Crystal & Space group & Case & expt. & Functional & Result \\
\hline
LiGe$_{2}$N$_{3}$ & Cmc2$_{1}$ & - & - & DFT-PBEsol & lowest ω$_{opt}$(Γ) (< 0 if imaginary) 158.5 1/cm; mean electronic dielectric constant ε$_{∞}$ 5.193; directionally averaged long-wavelength refractive index 2.279 \\
CuAlC$_{2}$O$_{6}$ & R-3 & - & - & MACE-MPA-0 (machine-learned potential) & lowest ω$_{opt}$(Γ) (< 0 if imaginary) 86.57 1/cm \\
calcium lanthanum ruthenium oxide Ca2LaRuO6 & R-3 & - & - & SevenNet-l3i5 (machine-learned potential) & lowest ω$_{opt}$(Γ) (< 0 if imaginary) 121.1 1/cm \\
1T-HfS$_{2}$ & - & +2% uniaxial strain along [1-100], other dimensions held & unstrained HfS2 (P-3m1): electronic permittivity 6.2 (in the basal plane), refractive index 2.49 & PBE+D3(BJ) & lowest ω$_{opt}$(Γ) (< 0 if imaginary) 145.0 1/cm; mean electronic dielectric constant ε$_{∞}$ 8.752; directionally averaged long-wavelength refractive index 2.958 \\
Sn$_{2}$TiBiO$_{6}$ & Fm-3m & - & - & SevenNet-0 (machine-learned potential) & lowest ω$_{opt}$(Γ) (< 0 if imaginary) -205.6 1/cm \\
As1 Br1 Mg2 & R3m & - & - & PBE+D3(BJ) & lowest ω$_{opt}$(Γ) (< 0 if imaginary) 46.90 1/cm \\
Zn4SSeTe2 & P-42m & - & - & DFT-PBEsol & lowest ω$_{opt}$(Γ) (< 0 if imaginary) 62.36 1/cm \\
ordered LiCaSb$_{0.5}$As$_{0.5}$ & Pmm2 & - & - & PET-MAD-S 1.6 (machine-learned potential) & lowest ω$_{opt}$(Γ) (< 0 if imaginary) 48.44 1/cm \\
Ni$_{2}$AuIn$_{3}$ & Cmmm & - & - & PET-OMat-S (machine-learned potential) & lowest ω$_{opt}$(Γ) (< 0 if imaginary) 56.27 1/cm \\
TiNbRu$_{2}$ & Fm-3m & - & - & DFT-r2SCAN & lowest ω$_{opt}$(Γ) (< 0 if imaginary) 181.5 1/cm \\
2H-SnS$_{2}$ & P-3m1 & -2.4% biaxial strain in the (0001) plane & unstrained SnS2 (P-3m1): electronic permittivity 7.6 (in the basal plane) & PBE+D3(BJ) & lowest ω$_{opt}$(Γ) (< 0 if imaginary) 205.8 1/cm; mean electronic dielectric constant ε$_{∞}$ 7.807 \\
Mg$_{2}$Lu & P6$_{3}$/mmc & - & - & MACE-MPA-0 (machine-learned potential) & lowest ω$_{opt}$(Γ) (< 0 if imaginary) 27.71 1/cm \\